First-principles data

Task: estimate the r²SCAN+rVV10 result for NiW$_5$Mo$_2$S$_{14}$ in P1.
Answer: shear modulus 49 GPa and Young's modulus 123 GPa

Q: What does r²SCAN+rVV10 give for CsLu$_2$CuTeSe$_3$ in Cmcm?
A: The density is 6.96 g/cm³, the energy above competing phases is 34 meV/atom and the cohesive energy is 4.68 eV/atom.

Q: What does r²SCAN+U give for AgMnTeO$_6$ in C2?
A: The shear modulus is 49 GPa and the Young's modulus is 130 GPa.

Task: estimate the r²SCAN+U result for Fe2O(PO4) in Pnma.
Answer: largest atomic moment 3.89 μB, magnetisation 0.00 T and lead of parallel spins over the best other order -81 meV per magnetic atom
Experiment gives Fe2O(PO4) (Pnma) an ordered moment of 4.22 μB (for Fe, the larger of two iron sites, at 12.1 K).

Q: What does DFT (r2SCAN) give for the (10-10) surface of ScBi in P63/mmc (remark: on (10−10), with the saddle 0.15 eV below the gas)?
A: The barrier to splitting gaseous NH3 in r2SCAN is 0.00 eV.

Task: estimate the r²SCANh result for OsSiTe in P2$_1$/c.
Answer: calculated band gap 1.19 eV

Task: estimate the DFT (r2SCAN) result for Cu in dilute solid solution in Ti$_4$VC$_2$N$_3$ in Immm.
Answer: heat of solution of Cu 2.90 eV, heat of solution of Cu at saturation 2.90 eV, change of volume by one atom of Cu 0.5 Å³ and excess of the heat at saturation over that from the element 0.00 eV

Task: estimate the HSE06+D3 result for IrRe$_7$Te$_8$Se$_8$Cl$_{32}$ in P1 (remark: the magnetic order is undecided).
Answer: largest atomic moment 0.68 μB, magnetisation 0.02 T and lead of parallel spins over the best other order 1 meV per magnetic atom

Task: estimate the DFT (r2SCAN) result for the (101) surface of YPtAl in Pnma.
Answer: surface energy 1.31 J/m2

Q: What does DFT (r2SCAN) give for Ag$_3$Ge$_5$As$_6$ in I$\bar{4}$?
A: The energy of formation is -0.03 eV/atom.

Q: What does DFT-PBEsol give for CsRbSc$_4$Hf$_6$N$_{12}$ in P2/m?
A: The density is 8.84 g/cm³, the energy above competing phases is 19 meV/atom and the states at Fermi level is 0.10 per eV per atom.

Q: What does DFT (r2SCAN) give for Sr$_4$Bi$_2$Se in I$\bar{4}$2d?
A: The shear modulus is 17 GPa and the Young's modulus is 44 GPa.

Task: estimate the r²SCAN+rVV10 result for a (110)-oriented chalcopyrite CuBS$_2$ surface.
Answer: ionization energy 5.57 eV

Q: What does DFT (r2SCAN) give for PdO2 in P63mc?
A: The shear modulus is 41 GPa and the Young's modulus is 100 GPa.

Q: What does DFT (r2SCAN) give for Ca$_4$SnAs$_4$ in Cc?
A: The calculated least direct gap is 0.85 eV.

Task: estimate the DFT (r2SCAN) result for Zr$_2$NiAl$_3$ in R$\bar{3}$m.
Answer: largest atomic moment 0.43 μB, magnetisation 0.00 T, size of the spin polarisation at Fermi level 0.00 % and lead of parallel spins over the best other order -10 meV per magnetic atom

Q: What does DFT (r2SCAN) give for Hf$_3$Ti$_2$TaPd$_8$ in P4/mmm?
A: The density is 11.88 g/cm³, the cohesive energy is 5.59 eV/atom and the states at Fermi level is 0.753 per eV per atom.

Task: estimate the DFT (r2SCAN) result for α-Al2O3 in R-3c.
Answer: density 3.99 g/cm³, energy above competing phases -314 meV/atom and cohesive energy 6.45 eV/atom
Measurements on it find a density of 3.9 g/cm³ (corundum, sapphire) and a cohesive energy of 3052 kJ/mol, or 6.326 eV per atom (α, 0 K, from formation enthalpies).

Q: What does hybrid DFT (HSE06) give for IrGa in P2$_1$3?
A: The calculated band gap is 0.07 eV.

Task: estimate the DFT (r2SCAN) result for BaAu$_2$O$_4$ in I4$_1$/a.
Answer: electronic permittivity by r2SCAN 5.85

Q: What does hybrid DFT (HSE06) give for Ba3Sr9Bi4Br12 in Pmmm?
A: The calculated band gap is 1.72 eV.

Task: estimate the DFT (r2SCAN) result for NaGdGe$_{38}$Se$_8$S$_{32}$ in P$\bar{1}$.
Answer: energy of formation -0.24 eV/atom

Q: What does the study of doping limits (r²SCAN, against HSE06's band edges) give for BaThP$_2$ in R$\bar{3}$m?
A: The p-type doping limit above the valence-band top is 0.39 eV and the n-type doping limit below the conduction-band bottom is -0.89 eV.

Q: What does DFT (r2SCAN) give for Hf$_4$V$_2$O in Fd$\bar{3}$m?
A: The bulk modulus is 125 GPa.

Q: What does DFT (r2SCAN) give for GaZr4Si2Te4 in P2/m (no spin)?
A: The density is 5.81 g/cm³, the cohesive energy is 4.82 eV/atom and the states at Fermi level is 0.309 per eV per atom.

Task: estimate the DFT (r2SCAN) result for a (11$\bar{2}$0)-oriented VRu$_3$Ir$_3$ surface in P6$_3$/m.
Answer: work function 4.58 eV

Task: estimate the r²SCAN, averaged at 300 K, over all directions result for Li$_2$SiSe$_2$S in Cmc2$_1$.
Answer: mean hole mass 0.97 mₑ

Q: What does DFT-PBEsol give for VO(OH) in I4/m?
A: The volume is 9.8 Å³/atom.

Task: estimate the r²SCAN+U result for BeV$_2$O$_6$ in C2.
Answer: volume 13.9 Å³/atom

Task: estimate the DFT (r2SCAN) result for LiPd$_2$Al$_3$ in P$\bar{3}$m1.
Answer: energy of formation -0.73 eV/atom

Q: What does DFT-PBEsol give for Ba$_4$Ge$_3$O$_{10}$ in C2/c?
A: The volume is 16.6 Å³/atom.

Q: What does hybrid DFT (HSE06) give for GaAl2BO6 in Pnma?
A: The energy of formation is -2.70 eV/atom.